KBiF6 (Ia-3): theory against experiment

Volume
- expt.: 17.27 Å³/atom (diffraction)
- calculated, r²SCAN+rVV10: 16.43 Å³/atom
- calculated, r²SCAN: 17.17 Å³/atom

Lattice constant a
- expt.: 10.34 Å (diffraction)
- calculated, PBE: 10.64 Å